{"formula": "Ag2Al4PdZn", "sg": "Amm2", "case": "under biaxial strain of +1.6% in the (010) plane, other dimensions fixed", "xc": "PBEsol", "DOS within ~0.2 eV of EF [states/eV per atom]": 0.258, "mean biaxial stress (tension positive) [GPa]": 3.836}
{"formula": "InLiO", "sg": "P4/mmm", "case": "+4.5% biaxial strain in the (110) plane, other dimensions held", "xc": "PET-OMAD-S (machine-learned potential)", "remark": "without LO-TO splitting", "top zone-centre optical mode [cm⁻¹]": 348}
{"formula": "AgCu2Sb", "sg": "P3m1", "case": "+1.5% uniaxial strain along [11-20], other dimensions held", "xc": "MACE-MPA-0 (machine-learned potential)", "total energy per atom referenced to zero strain [meV per atom]": 1.222, "tension-positive uniaxial stress [GPa]": 1.449}
{"formula": "AlB2-type B2Hf", "sg": "P6/mmm", "case": "at a pressure of 16 GPa", "xc": "PBE", "DOS within ~0.2 eV of EF [states/eV per atom]": 0.095}
{"formula": "MoSe3TeW", "sg": "P1", "case": "+2% [001] uniaxial strain", "xc": "GLLB-SC", "me* [m₀]": 0.84}
{"formula": "GeSiO4", "sg": "Pmn21", "case": "+0.8% biaxial strain in the (001) plane", "xc": "PBE", "hole effective mass (harmonic mean over directions) [m₀]": 1.354}
{"formula": "Cl3Cs2I3Pb2", "sg": "Pmm2", "xc": "PBE", "mean atomic volume [Å³ per atom]": 45.2}
{"formula": "Mo2SSe3", "case": "sheet", "xc": "PBE+rVV10L", "remark": "doubtful", "E_vac − E_CBM [eV]": 3.78}
{"formula": "InMg2N", "sg": "Cmcm", "xc": "PET-MAD-S 1.6 (machine-learned potential)", "E_form [eV atom⁻¹]": -0.57}
{"formula": "N4O4Ta3V", "sg": "Cm", "case": "+1.5% [010] uniaxial strain", "xc": "PBEsol", "total energy per atom referenced to zero strain [meV per atom]": 2.252, "tension-positive uniaxial stress [GPa]": 4.009}
{"formula": "AgAs2CaCo", "sg": "I-4m2", "case": "-1.5% (001) biaxial strain", "xc": "PBE", "length of lattice vector a [angstrom]": 4.121, "c [angstrom]": 11.23, "calculated density [g/cm3]": 6.210, "average nearest-neighbour interatomic distance [angstrom]": 2.672, "d_min(Co–first shell) [angstrom]": 2.540, "distance from Co to its farthest first-shell neighbor [angstrom]": 2.540}
{"formula": "In4GaSc3N8", "sg": "P3m1", "xc": "revTPSS", "E_form [eV atom⁻¹]": -0.59}
{"formula": "Eu3In4Ni4", "sg": "I-43m", "xc": "PBE", "theoretical electronic band gap [eV]": 0.00}
{"formula": "Mg3O5Sn2", "sg": "I4/mmm", "xc": "SevenNet-l3i5 (machine-learned potential)", "remark": "doubtful: it relaxed to a cell whose proportions differ from the given one's by over 8%", "K0 [GPa]": 33}
{"formula": "rock-salt LaP", "sg": "Fm-3m", "expt.": "formation enthalpy -72.2 kcal/mol (NaCl type)", "xc": "WC", "E_form [eV atom⁻¹]": -1.57}
{"formula": "B2GaN4Sc", "sg": "Amm2", "case": "-0.5% [010] uniaxial strain", "xc": "PBEsol", "mean atomic volume [Å³ per atom]": 8.9}
{"formula": "PbSnO3", "sg": "R32", "expt.": "PbSnO3 (Fd-3m): band gap 2.8 eV (powder, UV-vis diffuse reflectance)", "xc": "HSE06@PBE", "theoretical direct gap Eg,dir [eV]": 2.521}
{"formula": "CaMg2Sb2", "sg": "P-3m1", "case": "fixed CaMg2Bi2 cell", "xc": "r2SCAN+D4", "K0 [GPa]": 35}
{"formula": "ordered ZnS0.5Se0.5", "sg": "P3m1", "case": "at a pressure of 1.5 GPa", "xc": "PBE+D3", "theoretical direct gap Eg,dir [eV]": 1.612}
{"formula": "ordered Mo0.375W0.625N", "sg": "C2/m", "case": "+2.4% [001] uniaxial strain", "xc": "PBE", "distance from N to its farthest first-shell neighbor [angstrom]": 2.224, "average Poisson strain [%]": -0.550}
{"formula": "hcp Ag", "xc": "GFN1-xTB (tight binding)", "remark": "without LO-TO splitting", "top zone-centre optical mode [cm⁻¹]": 163}
{"formula": "hexagonal Ge2Sb2Te5", "sg": "P-3m1", "case": "+2% strain along the [11-20] axis, no transverse cell relaxation", "xc": "rev-vdW-DF2", "average nearest-neighbour interatomic distance [angstrom]": 3.001, "d_min(Te–first shell) [angstrom]": 2.987, "distance from Te to its farthest first-shell neighbor [angstrom]": 3.211}
{"formula": "BaCdOSe", "sg": "Pm", "case": "fixed BaHgOSe cell", "xc": "PBE", "hole effective mass (harmonic mean over directions) [m₀]": 0.489}
{"formula": "HgPb4Se6Sn", "sg": "P-3m1", "xc": "LDA", "hole effective mass (harmonic mean over directions) [m₀]": 0.231}
{"formula": "GaAlN2", "sg": "Pmc21", "case": "-2% uniaxial strain along [010]", "xc": "PBEsol", "hole effective mass (harmonic mean over directions) [m₀]": 0.663, "total energy per atom referenced to zero strain [meV per atom]": 4.067, "tension-positive uniaxial stress [GPa]": -5.915}
{"formula": "H6LiNaSi", "sg": "F-43m", "xc": "PBEsol", "theoretical electronic band gap [eV]": 1.30}
{"formula": "ordered NiGe0.25Si0.75", "sg": "Pm", "case": "sheared by +1.2% between the [001] and [100] axes", "xc": "PET-OMat-S (machine-learned potential)", "total energy per atom referenced to zero strain [meV per atom]": 0.675, "shear stress σs [GPa]": 1.429}
{"formula": "cubic Br3CsPb", "sg": "Pm-3m", "expt.": "volume 40.45 Å³/atom (diffraction)", "xc": "PBEsol", "mean atomic volume [Å³ per atom]": 40.8}
{"formula": "Ni8GeSi7", "sg": "Cm", "case": "-1.5% biaxial strain in the (001) plane, other dimensions held", "xc": "LDA", "DOS within ~0.4 eV of EF [states/eV per atom]": 0.269}
{"formula": "MgCo2Mn2O8", "sg": "Imm2", "xc": "PBE+U", "E_form [eV atom⁻¹]": -1.84}
{"formula": "Bi7CdLi2Ni11", "sg": "Pm", "xc": "PBE", "magnetic moment per atom [μB per atom]": 0.00}
{"formula": "rock-salt LaS", "sg": "Fm-3m", "case": "+2% (001) biaxial strain", "expt.": "unstrained LaS (Fm-3m): band gap 0 eV (a metal, no gap)", "xc": "PBEsol", "theoretical electronic band gap [eV]": 0.00}